With r²SCAN, we obtain for CuAlF$_6$ (space group R$\bar{3}$, no. 148) an atomic volume of 10.6 Å3/atom.

Calculations on HfTiPt$_3$Ni$_3$ (space group Fmmm, no. 69) (at 3 GPa) with r²SCAN yield an atomic volume of 13.7 Å3/atom.

With HSE06, we obtain for TlFeSe$_2$ (space group C2/m, no. 12) (ε_[010] = -1%, uniaxial) (remark: not the ground state; doubtful) an atomic volume of 26.1 Å3/atom. As measured, unstrained TlFeSe2 (C2/m) has a volume of 25.75 Å³/atom (diffraction).

With PBEsol, we obtain for Fe$_3$Cu$_4$ (space group R3, no. 146) an atomic volume of 11.2 Å3/atom.

With PET-OMat-S (machine-learned potential), we obtain for Mg$_2$CrN$_3$ (space group C2/c, no. 15) an atomic volume of 11.3 Å3/atom.

Calculations on Cs$_2$Hg$_2$Br$_2$I$_3$Cl (space group Pm, no. 6) (ε_[001] = +0.8%, uniaxial) with HSE06 (remark: doubtful: it relaxed to a cell whose proportions differ from the given one's by over 8%) yield an atomic volume of 49.0 Å3/atom.

With HSE06, we obtain for Pb2CdSnTe4 (space group R3m) (-1.5% uniaxial strain along [0001]) an atomic volume of 32.0 Å3/atom.

With WC, we obtain for Mn$_2$N (space group P$\bar{3}$1m, no. 162) (120° magnetic order) (remark: doubtful) an atomic volume of 9.6 Å3/atom.

With r²SCAN, we obtain for LaCeCu$_2$Sn$_2$ (space group P$\bar{6}$m2, no. 187) (remark: doubtful) an atomic volume of 24.8 Å3/atom.

Calculations on Mn$_3$CoNi$_4$ (space group I4/mmm, no. 139) with PBEsol yield an atomic volume of 10.5 Å3/atom.

With PBEsol, we obtain for La2OsIrSi4 (space group Amm2) an atomic volume of 18.7 Å3/atom.

Calculations on CsAgBr2I (space group I4/mmm) with r²SCAN yield an atomic volume of 34.7 Å3/atom.

With HSE06, we obtain for CaBi$_2$ZrO$_6$ (space group R3, no. 146) an atomic volume of 15.3 Å3/atom.

With rigid-ion Morse (force field), we obtain for anhydrous phase B (Mg$_{14}$Si$_5$O$_{24}$) (biaxially strained by -1% in the (001) plane) an atomic volume of 9.9 Å3/atom. When unstrained Mg14Si5O24 (Pbam) is measured, the volume is 9.72 Å³/atom (diffraction).

With PBEsol, we obtain for CdHg$_4$Se$_3$Te$_2$ (space group Cm, no. 8) an atomic volume of 30.9 Å3/atom.

With r²SCAN+rVV10, we obtain for Sn2WMoTe8 (space group P3m1) an atomic volume of 28.5 Å3/atom.

With r²SCAN, we obtain for Ni$_3$Au$_2$AgPb$_2$ (space group Amm2, no. 38) an atomic volume of 18.4 Å3/atom.

With PBEsol, we obtain for MgSc$_2$SiSe$_6$ (space group R$\bar{3}$, no. 148) an atomic volume of 22.1 Å3/atom.

With r²SCAN+rVV10, we obtain for Sn$_2$As$_2$Te$_5$ (space group P$\bar{3}$m1, no. 164) (biaxially strained by -1% in the (0001) plane) an atomic volume of 29.5 Å3/atom.

With r²SCAN, we obtain for rock salt AlN (ε_[001] = +1.5%, uniaxial) an atomic volume of 8.3 Å3/atom. In the lab, unstrained AlN (P63mc) shows a volume of 10.43 Å³/atom (diffraction).

Calculations on WPt4Ag3 (space group I4/mmm) with PBEsol yield an atomic volume of 15.6 Å3/atom.

With PBEsol, we obtain for PdRu6Sn4 (space group P3m1) an atomic volume of 16.5 Å3/atom.

Calculations on TiPt$_8$ (space group I4/mmm, no. 139) (ε_[001] = -0.5%, uniaxial) with PET-OMat-S (machine-learned potential) yield an atomic volume of 15.4 Å3/atom. Measurements on unstrained TiPt8 (I4/mmm) find a volume of 14.96 Å³/atom (diffraction).

With SCAN, we obtain for RbTaP2O8 (space group C2/m) (+1.5% uniaxial strain along [001]) an atomic volume of 15.8 Å3/atom.